- D022 VPt$_3$: WC magnetic moment 0.14 μB/atom [measured: saturation moment per atom 0.025 μB (4.2 K, high-field magnetization to 150 kOe)]
- Ti$_5$Co$_4$Pt [#123]: r2SCAN+rVV10 density of states within about 0.2 eV of the Fermi level 0.761 states/eV per atom, spin polarisation near the Fermi level 34.24 %, largest spin moment on one atom 1.455 μB
- LaAuGe [#186]: DFT (LDA) (remark: doubtful: the average over energy may be far from the value at the Fermi level itself, and can even change the other way) density of states within about 0.2 eV of the Fermi level 0.391 states/eV per atom
- Na$_2$Sb$_2$SeS$_3$ [#12]: DFT-PBEsol volume 23.1 Å³/atom